Simulation summary

PBEsol gives AlCo₃Y₂ (space group No. 166) a density of states within about 0.4 eV of the Fermi energy of 1.144 states/eV per atom.

HSE06+D3 gives a sheet of WMoS4 (space group Pc) (2 layers) a calculated E_g^dir of 2.313 eV and a hole conductivity effective mass (directional harmonic mean) of 1.114 m_e. Experiment gives bulk Mo0.5W0.5S2 (alloy, 2H, P63/mmc) a smallest direct gap of 1.94 eV (80 K, reflectance spectroscopy).

r2SCAN predicts that the Au₄Pd₃Y(100) surface (space group No. 71) (5.9 Å film) has an average nearest-neighbour interatomic distance of 2.820 Å, a film thickness measured between the outermost atomic centers of 4.066 Å and a closest atom–atom distance of 2.769 Å.

PBEsol predicts that a neutral Al monovacancy (V_Al) (next to 7 Al, 6 Cu and 1 Zr) in Al₇Cu₅Zr (space group No. 5) (26-atom cell) has a density of states within about 0.4 eV of the Fermi energy of 0.307 states/eV per atom.

PBEsol predicts that indium nitride (InN) (space group No. 139) (under -2.4% of biaxial strain in the (001) plane) has an a-axis lattice constant of 3.209 Å and a lattice constant c of 4.736 Å.

LDA gives a substitutional W impurity at the Mo site (W_Mo) in MoZrSi (space group No. 62) (25% W) a density of states within about 0.4 eV of the Fermi energy of 0.474 states/eV per atom.

PBEsol gives W₃NbTa₃ (space group No. 38) (remark: doubtful: it relaxed to a cell whose proportions differ from the given one's by over 8%) a density of states within about 0.4 eV of the Fermi energy of 0.795 states/eV per atom and an alloy formation enthalpy from the I4/mmm parent compounds Ta₄W₃ and Nb₄W₃ of 0.489 meV per atom.

PBEsol+DMFT predicts that Ti₃O₄ (space group No. 69) has a largest long-lived d-shell local moment in the paramagnetic state of 0.111 Bohr magnetons, a max. d-shell μ_inst of 1.416 Bohr magnetons and a mass enhancement m*/m of 1.309.

LDA gives the (11-20) surface of CaMgAu2 (space group R-3m) (4.7 Å film) a work function φ of 3.27 eV.

N12 predicts that Hg₂MgSe₂S (space group No. 1) has a calculated E_g of 0.26 eV.

r2SCAN predicts that In₆PSb₅ (space group No. 5) has an E_form of -0.25 eV/atom.

PBEsol gives Al₂Pt₂Co₁₀WNb (space group No. 44) a net magnetic moment μ of 0.47 μB per atom.

r2SCAN predicts that γ′-trinickel aluminide (space group No. 221) has an incompressibility of 203 GPa. When it is measured, the bulk modulus is 165 GPa (powder, energy-dispersive XRD in diamond anvil cell).

HSE06 gives the (10-10) surface of WCo (space group P63/mmc) (8.3 Å film) a work function φ of 4.91 eV.

HSE06 predicts that Ge substituting for As (next to 4 Ga) in Ga4AlP3As2 (space group Cm) (1 in 6) has a calculated maximum gap around the Fermi energy of 1.494 eV and a calculated HOMO-LUMO gap of 0.000 eV.

PBEsol predicts that the PtTl₂Cl₅Br(100) surface (space group No. 107) (13.8 Å film) has a calculated E_g of 1.34 eV.